DFT-PBE gives Ag9InSn2 (space group P-6m2) (biaxially strained by -1.2% in the (11-20) plane) an a of 3.086 angstrom, a unit cell dimension c of 28.47 angstrom, a crystallographic density Dx of 9.206 g/cm^3, a nearest-neighbor distance averaged over all atoms of 2.932 angstrom, a minimum first-shell coordination distance d_min of Ag of 2.889 angstrom and a maximum distance from Ag to its first-shell neighbors of 3.164 angstrom.
PBE+U predicts that Lu2NiVO6 (space group P21/c) has an a of 5.215 angstrom, a lattice parameter b of 5.585 angstrom, a unit cell dimension c of 9.021 angstrom and a β angle of the conventional unit cell of 123.7 degrees.
DFT-PBE predicts that CsCrP2Se7 (space group C2) (+0.5% [100] uniaxial strain) has an a of 9.274 angstrom, a lattice parameter b of 10.28 angstrom, a unit cell dimension c of 7.437 angstrom, a crystallographic density Dx of 3.787 g/cm^3, a nearest-neighbor distance averaged over all atoms of 2.396 angstrom and a minimum first-shell coordination distance d_min of Cr of 2.540 angstrom.
DFT-PBEsol predicts that Zn3CdSn2O8 (space group Pm) has an a of 5.323 angstrom, a lattice parameter b of 3.280 angstrom, a unit cell dimension c of 9.623 angstrom, a crystallographic density Dx of 6.662 g/cm^3, a nearest-neighbor distance averaged over all atoms of 1.992 angstrom and a β angle of the conventional unit cell of 90.81 degrees.
DFT (r2SCAN) gives MgZn4S5 (space group I-4) an a of 8.602 angstrom, a unit cell dimension c of 5.448 angstrom, a crystallographic density Dx of 3.675 g/cm^3 and a nearest-neighbor distance averaged over all atoms of 2.345 angstrom.
DFT-PBEsol gives NbAl2 (space group I4/mmm) (external pressure of 6 GPa) an a of 3.048 angstrom, a unit cell dimension c of 9.984 angstrom, a crystallographic density Dx of 5.259 g/cm^3, a nearest-neighbor distance averaged over all atoms of 2.691 angstrom, a minimum first-shell coordination distance d_min of Nb of 2.755 angstrom and a maximum distance from Nb to its first-shell neighbors of 3.275 angstrom.
DFT-PBEsol predicts that SnSi5C6 (space group P3m1) has an a of 3.160 angstrom, a unit cell dimension c of 15.58 angstrom, a crystallographic density Dx of 4.083 g/cm^3, a nearest-neighbor distance averaged over all atoms of 1.897 angstrom, a minimum first-shell coordination distance d_min of Sn of 2.047 angstrom and a maximum distance from Sn to its first-shell neighbors of 2.191 angstrom.
PBE+U gives Sr3ZnVO6 (space group Cc) an a of 9.537 angstrom, a lattice parameter b of 9.832 angstrom, a unit cell dimension c of 6.536 angstrom and a β angle of the conventional unit cell of 94.60 degrees.
DFT (r2SCAN) gives cadmium(II) sulfide (space group P3m1) (biaxially strained by -1.5% in the (0001) plane) an a of 4.099 angstrom, a unit cell dimension c of 34.42 angstrom, a crystallographic density Dx of 4.789 g/cm^3, a nearest-neighbor distance averaged over all atoms of 2.533 angstrom, a minimum first-shell coordination distance d_min of S of 2.533 angstrom and a maximum distance from S to its first-shell neighbors of 2.538 angstrom. In experiments on unstrained CdS (wurtzite, P63mc), the density is 4.83 g/cm³.
rev-vdW-DF2 predicts that Ge2SSe (space group Pmn21) (+2.4% biaxial strain in the (010) plane) has an a of 3.877 angstrom, a lattice parameter b of 10.65 angstrom, a unit cell dimension c of 4.458 angstrom, a crystallographic density Dx of 4.623 g/cm^3, a nearest-neighbor distance averaged over all atoms of 2.518 angstrom and a minimum first-shell coordination distance d_min of Se of 2.593 angstrom.
PBE+D3(BJ) predicts that WReS2Se2 (space group Pm) (biaxially strained by +4.5% in the (001) plane) has an a of 5.800 angstrom, a lattice parameter b of 3.328 angstrom, a unit cell dimension c of 12.16 angstrom, a crystallographic density Dx of 8.376 g/cm^3, a nearest-neighbor distance averaged over all atoms of 2.447 angstrom and a minimum first-shell coordination distance d_min of S of 2.370 angstrom.
DFT-PBE gives β-elemental tin (space group I41/amd) (biaxially strained by -1% in the (001) plane) an a of 5.872 angstrom, a unit cell dimension c of 3.247 angstrom, a crystallographic density Dx of 7.042 g/cm^3, a nearest-neighbor distance averaged over all atoms of 3.046 angstrom, a minimum first-shell coordination distance d_min of Sn of 3.046 angstrom and a maximum distance from Sn to its first-shell neighbors of 3.247 angstrom. Experimentally, unstrained Sn (white tin (tetragonal), I41/amd) has a = 5.82, c = 3.16 Å and a density of 7.31 g/cm³.
DFT-PBEsol gives Pb2ZrTiO6 (space group Amm2) an a of 4.021 angstrom, a lattice parameter b of 8.008 angstrom, a unit cell dimension c of 8.367 angstrom, a crystallographic density Dx of 8.006 g/cm^3, a nearest-neighbor distance averaged over all atoms of 2.039 angstrom and a minimum first-shell coordination distance d_min of Pb of 2.446 angstrom.
DFT-PBE gives Hf3W3Ga2 (space group R32) an a of 7.425 angstrom, a unit cell dimension c of 8.974 angstrom, a crystallographic density Dx of 14.26 g/cm^3, a nearest-neighbor distance averaged over all atoms of 2.676 angstrom, a minimum first-shell coordination distance d_min of Ga of 2.852 angstrom and a maximum distance from Ga to its first-shell neighbors of 3.021 angstrom.
PBE+U gives Li3FeAs2O8 (space group C2/c) an a of 9.684 angstrom, a lattice parameter b of 4.840 angstrom, a unit cell dimension c of 13.58 angstrom and a β angle of the conventional unit cell of 102.8 degrees.
DFT-PBEsol gives NaMnAs (space group P4/nmm) (biaxially strained by -1.2% in the (110) plane) an a of 4.017 angstrom, a unit cell dimension c of 6.941 angstrom, a crystallographic density Dx of 4.533 g/cm^3, a nearest-neighbor distance averaged over all atoms of 2.646 angstrom, a minimum first-shell coordination distance d_min of Na of 2.994 angstrom and a maximum distance from Na to its first-shell neighbors of 3.504 angstrom. Measurements on unstrained NaMnAs (Cu2Sb type, P4/nmm) find a density of 4.09 g/cm³ (measured density). Measurements on unstrained NaMnAs (P4/nmm) find a = 4.213, c = 7.096 Å (high-resolution X-ray diffraction).